Calculated properties

SOGGA gives Na2ScO6Cl in R-3, rhombohedral an elastic stiffness constant C13 of 82.14 GPa, an elastic stiffness constant C33 of 236.5 GPa, an elastic stiffness constant C44 of 77.64 GPa, an isotropic Poisson ratio (VRH) of 0.261, a polycrystalline P-wave velocity of 8.187 km/s and an isotropic aggregate VS of 4.658 km/s.

r2SCAN+D3(BJ) gives LiO2Cl in Cmcm, orthorhombic (at 2 GPa) an atomic volume of 12.6 Å^3/atom. When LiO2Cl (P42/ncm) at ambient pressure is measured, the volume is 14.35 Å³/atom (293 K, diffraction).

r2SCAN meta-GGA predicts that NiAl2 in Fm-3m, cubic has a resistivity ρ at 300 K of 5.4 micro-ohm cm.

SCAN+rVV10 gives MnHfN2 in P3m1, trigonal (remark: doubtful: a missing or small moment may come from starting with too little spin, or none) a formation energy of -1.06 eV atom⁻¹.

r2SCAN+D3(BJ) gives NaK2P in Fm-3m, cubic an atomic volume of 28.2 Å^3/atom.

HSE06 hybrid DFT predicts that Pt2SSe in P-4m2 (-1% uniaxial strain along [110]) has an average lateral strain of 0.419 %.

vdW-DF-cx predicts that AuCaSb in F-43m has an atomic volume of 25.9 Å^3/atom. In experiments on AuCaSb (P63/mmc), the volume is 23.85 Å³/atom (diffraction).

HSEsol predicts that Ca2MoO5 in C2 (at 6 GPa) has a computed E_gap of 4.46 eV.

PET-OMAD-S (machine-learned potential) gives LuInP2O8 in I-4m2 a bulk modulus of 115 GPa.

r2SCAN+rVV10 gives RuCoAl2 in Cmmm a formation energy of -0.63 eV atom⁻¹.

PBEsol+D3(BJ) predicts that InGaNAs in Pmn21, orthorhombic (remark: doubtful: it includes the strain energy of another functional's geometry) has a formation energy of -0.14 eV atom⁻¹.

DFT (PBEsol) gives Be4IrGa in F-43m, cubic an isotropic Poisson ratio (VRH) of 0.207, a polycrystalline P-wave velocity of 6.552 km/s, an isotropic aggregate VS of 3.981 km/s and a Debye temperature ΘD from the average sound velocity of 619.1 K.

HSE06 hybrid DFT gives MnPtNi2 in C2/m an atomic volume of 13.3 Å^3/atom.

HSE06 hybrid DFT gives YZrPt in P4/nmm, tetragonal a D(E) averaged from about 0.2 eV below to about 0.2 eV above EF of 0.759 states/eV per atom, an isotropic shear modulus μ (Hill approximation) of 35.70 GPa, an E_VRH of 95.73 GPa, an elastic stiffness constant C11 of 153.7 GPa, an elastic stiffness constant C12 of 56.14 GPa and an elastic stiffness constant C13 of 78.78 GPa.

r2SCAN meta-GGA gives rhombohedral Al4C3 (+1% uniaxial strain along [11-20]) a cell parameter along the c axis of 24.90 angstrom, a volumetric mass density of 2.971 g/cm3, a mean NN distance of 1.961 angstrom, a shortest Al–X distance (X in the first shell) of 1.914 angstrom, a distance from Al to its farthest first-shell neighbor of 2.181 angstrom and an average lateral strain of -0.210 %. Measurements on unstrained Al4C3 (D7_1 type, R-3m) find a = 3.33, c = 24.98 Å. Measurements on unstrained Al4C3 (R-3m) find a density of 2.99 g/cm³ (theoretical density).

HSE06 hybrid DFT gives Hg3Cu in I4/mmm, tetragonal a wavenumber of the lowest-lying optical phonon at the Brillouin zone centre (negative if imaginary) of 25.20 cm^-1.

r2SCAN meta-GGA predicts that Cu3Sn4 in C2/m, monoclinic (+2.25% shear strain between [100] and [010]) has a computed E_gap of 0.00 eV.

HSE06+D3(BJ) gives TiBr3 in R-3 a formation energy of -1.66 eV atom⁻¹. In experiments on it, the formation enthalpy is -131.5 kcal/mol (BiI3 type, 298 K).

r2SCAN+SOC gives LaMgPtGe2 in I-4m2, tetragonal (on the lattice of SrMgPtGe2) a computed E_gap of 0.00 eV.

MVS predicts that TiAlCo2 in P4/mmm has a total magnetic moment per atom of 0.25 μB/atom. Experiment gives TiAlCo2 (Fm-3m) a saturation moment per atom of 0.185 μB.

rSCAN predicts that Ni2AuAg3 in P4/mmm, tetragonal has a total magnetic moment per atom of 0.11 μB/atom.

PET-MAD-S 1.6+D3(BJ) (machine-learned potential) gives BiSbSe3 in P2/m, monoclinic an isotropic shear modulus μ (Hill approximation) of 20.31 GPa, an E_VRH of 51.31 GPa, a frequency of the highest optical mode at Γ in the computed cell of 198.3 cm^-1, a mixing enthalpy with respect to R-3m Bi2Se3 and R-3m Sb2Se3 of -1.070 meV atom⁻¹ and an isotropic Poisson ratio (VRH) of 0.264.

HSE06 hybrid DFT gives AgBS2 in I-42d (-1% biaxial strain in the (001) plane) a computed E_gap of 3.00 eV.

GFN1-xTB (tight binding) gives InGa3Al2As6 in Pmm2, orthorhombic an atomic volume of 23.4 Å^3/atom.